First-principles data

According to PET-MAD-S 1.6 (machine-learned potential), Ge2Si [Imm2] (at 2 GPa) has a volume of 21.3 Å³/atom. According to PET-OMAD-S (machine-learned potential), Ti3N2O3 [Cm, monoclinic] (under biaxial strain of -0.5% in the (010) plane) has a volume of 11.2 Å³/atom. According to PBE+D3(BJ), Zn3S2Se [P3m1, trigonal] (under biaxial strain of -4.5% in the (0001) plane) has a volume of 19.7 Å³/atom. According to rev-vdW-DF2, ZrSnSe4 [Cmmm] has a volume of 27.9 Å³/atom. At the EDIP (force field) level, 14H-SiC (uniaxial strain ∥ [1-100]: +1.6%) shows a volume of 10.5 Å³/atom. In experiments on unstrained SiC (P3m1), the volume is 10.35 Å³/atom (diffraction). According to MACE-MPA-0 (machine-learned potential), Nb5Cu4Si4 [I4/m, tetragonal] has a volume of 14.4 Å³/atom. In the lab, it shows a volume of 14.38 Å³/atom (diffraction). At the DFT-PBE level, TaNbP2 [P-6m2] (at 3 GPa) shows a volume of 15.9 Å³/atom. At the DFT-PBEsol level, SnGe3Te4 [Cm, monoclinic] shows a volume of 27.2 Å³/atom.